Calculated properties

When a sheet of Sb2S3 is calculated with rSCAN, the ionization energy is 5.73 eV. We ran HSE06@PBE on the (110) surface of chalcopyrite InGaP2 (space group I-42d) (8.0 Å film) and found that its ionization energy is 5.68 eV. We ran PBE+D3(BJ) on a sheet of trigonal ClCuPSb (space group P3m1, no. 156) (1L) (remark: doubtful) and found that its ionization energy is 6.17 eV. We ran LDA on the (110) zinc-blende GeSi surface (H-terminated 9.9 Å slab) and found that its ionization energy is 4.31 eV. We ran HSE06 on a (110) film of GaSb (≈9-Å-thick layer) and found that its ionization energy is 4.89 eV. We ran LDA on the (010) orthorhombic SSn surface (space group Pnma, no. 62) (thickness t = 4.0 Å) and found that its ionization energy is 5.21 eV. When SSn (Pnma) is measured, the ionisation energy is 4.71 eV (single crystal, 300 K, XPS). We ran PBE on the (010) monoclinic AlBN2 surface (space group Cm, no. 8) (thickness t = 6.8 Å) and found that its ionization energy is 4.59 eV. We ran PBE on the (11-20) rhombohedral AlAsInSb surface (space group R3m, no. 160) (thickness t = 4.4 Å) and found that its ionization energy is 5.19 eV. We ran LAK on the (11-20) surface of RbAsF6 (space group R-3) (3.8 Å film) and found that its ionization energy is 9.76 eV. We ran PBE on the (010) monoclinic Ba2LaNbO6 surface (space group C2/m, no. 12) (thickness t = 6.1 Å) and found that its ionization energy is 4.58 eV. When the (010) rhombohedral Pb5SSe2Te2 surface (space group R3m, no. 160) (thickness t = 8.8 Å) is calculated with LDA, the ionization energy is 4.99 eV. When the (100) surface of Sr2MgWO6 (space group I4/m) (11.0 Å film) is calculated with r²SCAN, the ionization energy is 5.58 eV. We ran PBEsol on the (001) surface of cubic Na3SbSe4 (space group I-43m) (11.1 Å film) and found that its ionization energy is 5.72 eV. When the (001) surface of RuTe2 (space group Pa-3) (12.8 Å film) is calculated with r²SCAN+rVV10, the ionization energy is 5.07 eV. We ran rev-vdW-DF2 on a sheet of hexagonal BN (space group P-6m2, no. 187) (3-layer) and found that its ionization energy is 5.95 eV. We ran PBE0@PBE on a sheet of HSi3 (Br-terminated in place of the outermost H) and found that its ionization energy is 6.02 eV. We ran rev-vdW-DF2 on a sheet of rhombohedral Cl6FeSc (space group R3, no. 146) (2-layer) and found that its ionization energy is 7.51 eV. When a (110)-oriented surface of rutile (O2Ti) (thickness t = 6.4 Å) is calculated with PBE, the ionization energy is 7.57 eV. In experiments on the (110) surface of O2Ti (P42/mnm), the ionisation energy is 8 eV ((110) face). When the (010) monoclinic Pb5S4Se surface (space group C2/m, no. 12) (thickness t = 4.3 Å) is calculated with rSCAN, the ionization energy is 5.08 eV. When a sheet of BiSb2ScSn2Te8 is calculated with optB88-vdW (remark: doubtful), the ionization energy is 4.88 eV. We ran r²SCAN+rVV10 on the (11-20) rhombohedral Al3AsGaSb3 surface (space group R3m, no. 160) (thickness t = 8.6 Å) and found that its ionization energy is 5.13 eV. When a sheet of paraguanajuatite (Bi2Se3) (1L) is calculated with LDA, the ionization energy is 6.24 eV. We ran PBEsol on the (11-20) trigonal AlAsBSb surface (space group P3m1, no. 156) (thickness t = 7.5 Å) and found that its ionization energy is 4.54 eV. We ran PBEsol on the (10-10) trigonal MgO6Zn5 surface (space group P31m, no. 157) (thickness t = 4.9 Å) and found that its ionization energy is 6.21 eV.